First-principles data

[DFT (PBE)] HfN3Ti2 in P2/m, no. 10, C incorporated on the N sublattice (site 4 of 4), 1 in 12: a = 5.359 Å, lattice parameter b = 3.101 Å, c = 7.554 Å, average bond length at the dopant site (6 nearest neighbors) = 2.154 Å, atomic volume change ΔΩ/Ω0 = 0.602 %
[rigid-ion Morse (force field)] Ca2O6SnTi in R3, no. 146: speed of sound (shear waves, polycrystal) = 3.926 km/s, Debye temperature from elastic wave velocities = 556.9 K
[DFT (PBEsol)] ordered Hf0.5Zr0.5O2 (010) surface in P2_1/m, no. 11, 7.1 Å film: mean nearest-neighbor separation = 2.008 Å, slab thickness between the outermost nuclei = 5.666 Å, closest atom–atom distance = 1.989 Å
[PW91] alpha-Li3Sb (0001) surface, 16.7 Å film (remark: doubtful: it includes the strain energy of another functional's geometry): surface energy γ = 0.36 J/m²
[DFT (LDA)] hexagonal Gd2O3 in P-3m1, no. 164: volume = 13.5 Å^3/atom [expt.: Gd2O3 (Ia-3): volume 15.70 Å³/atom (diffraction)]
[DFT (PBE)] HfSiTe in P4/nmm, no. 129: a = 3.659 Å, c = 10.33 Å, mass density = 8.021 g cm⁻³, mean nearest-neighbor separation = 2.771 Å, closest atom–atom distance = 2.588 Å [expt.: a = 3.67, c = 9.73 Å (diffraction), density 8.47 g/cm³ (calculated from lattice parameters)]
[DFT (LDA)] cubic BaO3Zr: a = 4.140 Å, mass density = 6.470 g cm⁻³, mean nearest-neighbor separation = 2.242 Å, mean Zr–neighbor distance (6 nearest neighbors) = 2.070 Å [expt.: a = 4.19 Å, density 6.232 g/cm³ (perovskite type, X-ray cell volume)]
[DFT (PBEsol)] AuTi4Zn in C2/m, no. 12: volume = 16.1 Å^3/atom
[DFT (r2SCAN)] InGaSSe in R3m, sheet, 3 layers (remark: doubtful): electron affinity χ = 3.92 eV
[DFT (PBEsol)] Ga3LiNa2S3Se3 (10-10) surface in P31m, no. 157, 11.1 Å film (remark: doubtful: it includes the strain energy of another functional's geometry): surface energy γ = 0.07 J/m²
[DFT (PBE)] SiGe in Pm: volume = 22.0 Å^3/atom
[DFT (PBE)] Mn3Ir in P63/mmc, (0001) surface, 4.0 Å film (remark: doubtful): density of states within about 0.2 eV of the Fermi energy = 1.144 states/eV per atom
[DFT (r2SCAN)] BiSbSnTe4 in R3m, no. 160, sheet, 1 layer (remark: doubtful): ionisation energy = 5.15 eV
[DFT (PBEsol)] MgAgAs-type LuNiSb (110) surface, 4.4 Å film: electron affinity χ = 3.38 eV
[r²SCAN+SOC] Ag2CuSn in P2_1/m, no. 11 (remark: doubtful: it includes the strain energy of another functional's geometry): ΔEf = 0.08 eV per atom
[DFT (PBE)] CHf2S in R-3m, no. 166, neutral S monovacancy, 28-atom cell: density of states within about 0.4 eV of the Fermi energy = 0.312 states/eV per atom
[PBE+D3(BJ)] MoSeTe in P6_3mc, no. 186, sheet, 1 layer (remark: doubtful): electron affinity χ = 3.39 eV
[DFT (PBEsol)] OTl2, N incorporated on the O sublattice in a sheet, 6.25% N: electron affinity χ = 4.48 eV
[DFT (r2SCAN)] Ge2NiPd2Ru in P-4m2, no. 115, Fe incorporated on the Ru sublattice, 1 in 4 (remark: doubtful: it includes the strain energy of another functional's geometry): substitutional energy = -0.13 eV
[DFT (LDA)] Al2CuRh in P4/mmm, no. 123 (remark: doubtful: it includes the strain energy of another functional's geometry): ΔEf = -0.64 eV per atom
[revPBE] CoFe2Pd (110) surface in P4/mmm, no. 123, 7.6 Å film: magnetization M = 1.98 μB/atom
[DFT (PBEsol)] rutile MgF2 in P42/mnm: calculated Eg = 6.89 eV [expt.: band gap 12.0 eV]
[DFT (PBE)] gamma-TiCu in P4/nmm, (100) surface, 6.2 Å film: surface energy γ = 2.01 J/m²
[optB88-vdW] Pd (111) surface, 11.4 Å film (remark: doubtful: it includes the strain energy of another functional's geometry): surface energy γ = 1.59 J/m² [expt.: Pd (fcc, Fm-3m): mean surface energy 2.1 J/m²]
[DFT (r2SCAN)] cubic Na3S4Sb (001) surface, 14.2 Å film: electron affinity χ = 3.94 eV
[HSE06@PBE] InB2N3 in R-3c, sheet, 3 layers: calculated minimum direct energy gap = 3.224 eV
[MACE-MPA-0 (machine-learned potential)] In2AlAs3 in I-4m2, Se substituting for As (next to 2 Al and 2 In), 1 in 15: substitutional energy = -0.18 eV
[DFT (PBEsol)] LaRuSi in P4/nmm, no. 129: density of states within about 0.4 eV of the Fermi energy = 0.671 states/eV per atom
[DFT (LDA)] GaInO3 (0001) surface in R-3, no. 148, 4.7 Å film: calculated Eg = 1.39 eV [expt.: bulk GaInO3 (β-Ga2O3 type, C2/m): band gap 3.3 eV (approximate)]
[DFT (PBE)] IrO2 in P42/mnm, N substituting for O, 1 in 16: a = 4.543 Å, c = 3.186 Å, average bond length at the dopant site (3 nearest neighbors) = 1.937 Å, atomic volume change ΔΩ/Ω0 = -0.006 %
[PBEsol+D3] AsO4Sb, F incorporated on the O sublattice (site 3 of 3) in a sheet, 1 in 16 (remark: doubtful): electron affinity χ = 4.99 eV
[DFT (LDA)] TiSnSe4 in P-3m1, neutral Ti-on-Sn antisite, 24-atom cell: density of states within about 0.4 eV of the Fermi energy = 0.393 states/eV per atom